ZnCl2 (Pna21): theory against experiment

### Formation energy
| source | value | notes |
|---|---|---|
| DFT-LDA | -1.335 eV/atom | calculated |
| rev-vdW-DF2 | -1.277 eV/atom | calculated |
| MACE-MPA-0 (machine-learned potential) | -1.281 eV/atom | calculated |
| HSE06+D3 | -1.348 eV/atom | calculated |
| DFT (PBEsol) | -1.177 eV/atom | calculated |
| r2SCAN meta-GGA | -1.38 eV/atom | calculated |
| r²SCAN+rVV10 | -1.42 eV/atom | calculated |
| r²SCAN+D4 | -1.415 eV/atom | calculated |
| measured | -415.1 kJ/mol, or -1.434 eV per atom | formation enthalpy, at 298 K |

### Density
| source | value | notes |
|---|---|---|
| r²SCAN+rVV10 | 3.12 g/cm³ | calculated |
| HSE06+D3 | 3.1 g/cm³ | calculated |
| rev-vdW-DF2 | 3.06 g/cm³ | calculated |
| DFT (PBEsol) | 2.975 g/cm³ | calculated |
| r²SCAN+D4 | 3.05 g/cm³ | calculated |
| PBE+D3(BJ) | 3.066 g/cm³ | calculated |
| r2SCAN meta-GGA | 2.92 g/cm³ | calculated |
| measured | 2.98 g/cm³ | δ, calculated from lattice parameters |